Ca3Pd2Au, (110) film, about 7 Å thick, with Hg for the outermost Au
functional: DFT-r2SCAN
work function: 3.1 eV

wolframite nickel(II) tungstate, substitutional Gd on the W site (Gd_W), substitution level 1/4
functional: TASK
remark: not the ground state
calculated largest energy gap near the Fermi level: 0.219 eV
calculated E_gap (HOMO-LUMO): 0.000 eV
experiment: undoped NiWO4 (monoclinic wolframite, P2/c): band gap = 3.0 eV (powder, 300 K, optical absorption)

ZrTi3C2S2 in P3m1, No. 156, neutral S monovacancy (V_S) (next to 6 Ti), 32-site supercell
functional: HISS
electronic density of states near the Fermi level (within about 0.4 eV): 0.264 states/eV per atom

La3IrPd2Sn3 in P-62m, No. 189, (10-10) surface, 13.1-Å-thick slab
functional: DFT-r2SCAN
work function: 2.6 eV

MgScS2 in R-3m, No. 166, (11-20) surface, 7.2-Å-thick slab
functional: DFT-PBEsol
electronic density of states near the Fermi level (within about 0.2 eV): 0.694 states/eV per atom

Co2Ni8Zn in C2/m
functional: DFT-PBEsol
bulk modulus B0: 220 GPa

In2S2Se in C2/c, No. 15
functional: PET-OMAD-S (machine-learned potential)
V/N: 23 Å^3/atom

SrZn2AlSi in I4mm, (100) surface, 10.6 Å film
functional: DFT-r2SCAN
calculated band gap Eg: 0.0 eV

TaNbO5 in P2/m, No. 10, neutral Nb self-interstitial (Nb_i), 28-site supercell, all Δμ = 0 relative to the elemental phases
functional: SCAN
remark: doubtful: it includes the strain energy of another functional's geometry
energy of formation: 1.1 eV

BaNi2Si in Pmmn, (100) surface, 10.0 Å film
functional: MACE-MPA-0 (machine-learned potential)
γ_surf: 1.0 J/m²

USb in Pm-3m, (110) surface, 7.8 Å film
functional: rVV10
γ_surf: 1.0 J/m²

Nb2Co7, (001) film, about 12 Å thick
functional: HSE12s
electronic density of states near the Fermi level (within about 0.2 eV): 0.332 states/eV per atom
spin polarisation in the vicinity of the Fermi level: 30.05 %
highest spin moment of any atom: 2.229 μ_B

CrMnIrSi in F-43m, No. 216, substitutional Ni on the Si site (Ni_Si), substitution level 1/8
functional: DFT-r2SCAN
electronic density of states near the Fermi level (within about 0.4 eV): 0.355 states/eV per atom
spin polarisation in the vicinity of the Fermi level: 77.69 %
M_tot per cell: 60 μ_B
highest spin moment of any atom: 3.892 μ_B

Rb2TeO2F4 in I4/m, No. 87, (101) surface, 20.4-Å-thick slab
functional: DFT-r2SCAN
calculated smallest direct gap: 4.095 eV

LuLaO2 in R-3m, No. 166, (11-20) surface, 10.1-Å-thick slab
functional: SevenNet-l3i5 (machine-learned potential)
γ_surf: 0.9 J/m²

LaAg2Si2 in I4/mmm, Al substituting for Si, 1 in 10
functional: r²SCAN+SOC
electronic density of states near the Fermi level (within about 0.4 eV): 0.275 states/eV per atom

Hf2Ni2GaBi in I-42d, No. 122, (100) surface, 8.5-Å-thick slab
functional: DFT-r2SCAN
nearest-neighbor distance averaged over all atoms: 2.491 Å
vertical distance between the film's topmost and bottommost nuclei: 7.156 Å
shortest nearest-neighbor distance: 2.450 Å

CaY8 in I4/mmm, No. 139, (110) surface, 22.6-Å-thick slab
functional: DFT-r2SCAN
work function: 2.8 eV

L12 TiPt3 in Pm-3m, No. 221, substitutional Zn on the Ti site (Zn_Ti), substitution level 1/8
functional: DFT-PBEsol
remark: doubtful
electronic density of states near the Fermi level (within about 0.4 eV): 0.444 states/eV per atom

Ba3Sc2NbO9 in P-3m1, No. 164, neutral Ba monovacancy (V_Ba) (site 1 of 2), 30-site supercell, all Δμ = 0 relative to the elemental phases
functional: DFT-r2SCAN
energy of formation: 10.1 eV

Ag3TeS3F in R3m, No. 160
functional: DFT-r2SCAN
median of the energy distribution of optical transitions: 4.923 eV

In2CrAlO6 in R3, No. 146, substitutional Si on the Al site (Si_Al), substitution level 1/4
functional: vdW-DF2
remark: doubtful: the moment doesn't fit the electron count, so bands are partly filled on this k-mesh
M_tot per cell: 12.48 μ_B
highest spin moment of any atom: 2.875 μ_B

VMo in Pm-3m, No. 221, (110) surface, 8.6-Å-thick slab
functional: HISS+SOC
work function: 4.7 eV

B6P5As in Cm, neutral P vacancy (site 4 of 5), 24-atom cell, from the pure elements
functional: rev-vdW-DF2
remark: doubtful: it includes the strain energy of another functional's geometry
energy of formation: 5.0 eV